At the MACE-MPA-0 (machine-learned potential) level, ordered K0.5Li0.5Ta0.5Nb0.5O3 [R3] shows a formation energy per atom of -2.68 eV/atom.
According to r2SCAN, Cd [Fm-3m] has a cell volume per atom of 21.9 Å^3/atom. In experiments on Cd (P63/mmc), the volume is 21.59 Å³/atom (diffraction).
At the vdW-DF-cx level, ordered Hf0.5Zr0.5O2 [P-4m2] shows a formation energy per atom of -3.71 eV/atom.
According to vdW-DF-cx, a two-dimensional crystal of magnesium iodide (in-plane uniaxial ε = -1.6%, ⊥ shortest lattice translation) (remark: without LO-TO splitting) has a highest phonon wavenumber at q = 0 (without LO–TO splitting) of 309 cm^-1.
At the PBE level, ordered Hg0.25Mg0.75S0.75Se0.25 [P3m1] shows a cell volume per atom of 24.9 Å^3/atom.
According to LDA, TiTaMo [Imma] has a DOS near EF (about ±0.2 eV) of 0.843 states/eV per atom.
At the r2SCAN level, ZnAl2Se2Te2 [C2] shows a calculated direct band gap of 1.942 eV.
According to HSE06@PBE, yttrium niobate [P2_1] (-3% (001) biaxial strain, out-of-plane dimension fixed) has a calculated energy gap of 4.52 eV. As measured, unstrained YNbO4 (monoclinic fergusonite, C2/c) has a band gap of 4.55 eV (powder, UV-vis diffuse reflectance).